First-principles data

formula & symmetry & system & method & remark & highest spin magnetic moment among all atomic sites [Bohr magnetons] & expt. \\
\hline
Bi2Si3O9 & No. 176 & hafnium replacing bismuth (Hf_Bi), 1 out of 4 & RPBE & - & 0.666 & - \\
LiMg6MnO8 & No. 123 & - & HSE06 & - & 3.345 & - \\
Cu2FeSnSe4 & No. 121 & neutral missing tin atom (v_Sn), supercell size: 32 atoms & HSE06 & - & 3.668 & - \\
CdMnSe2 & No. 160 & (11-20) surface plane, 6.4 Å thick film & PBEsol & - & 4.251 & - \\
chalcopyrite MgSiN2 & - & neutral interstitial nitrogen (N_i), supercell size: 32 atoms & r2SCAN & doubtful & 0.463 & - \\
FeNbO4 & No. 65 & - & PBEsol+U & - & 4.279 & - \\
H4MnO2Cl2 & No. 12 & - & r2SCAN & not the ground state & 4.554 & - \\
chalcopyrite CuGaS2 & No. 122 & neutral hydrogen interstitial (H_i), supercell size: 32 atoms & rSCAN & - & 0.204 & - \\
LiHFePO5 & No. 2 & - & optB88-vdW+U & not the ground state & 4.354 & - \\
FeNiO2 & P4/mmm & - & LDA & - & 3.643 & - \\
CuAlCr4S8 & No. 119 & - & LDA & doubtful: the moment doesn't fit the electron count, so bands are partly filled on this k-mesh & 3.204 & CuAlCr4S8 (orthorhombic distorted breathing pyrochlore, Imm2): ordered moment 2.2 μB (for Cr, 2 K, powder neutron diffraction) \\
NaMnO2 & P2/c & - & PBEsol+U & - & 3.680 & NaMnO2 (C2/m): ordered moment 2.92 μB (for Mn, neutron powder diffraction) \\
CdCl2-type CoCl2 & - & - & LDA (VWN)+U & - & 2.663 & ordered moment 3.1 μB (rhombohedral, for Co, neutron diffraction) \\
trirutile Fe2TeO6 & - & (001) surface plane, 4.5 Å thick film & PBE+U & not the ground state & 3.988 & - \\
TiTaO4 & No. 65 & bismuth replacing tantalum (Bi_Ta), in-plane biaxial strain of -1%, (100)-oriented ({110} in the tetragonal setting), 1 of 4 sites doped & PBEsol & - & 0.125 & - \\
CdPtF6 & R-3 & In substituting for Cd, 1 in 4 & LAK & - & 0.241 & - \\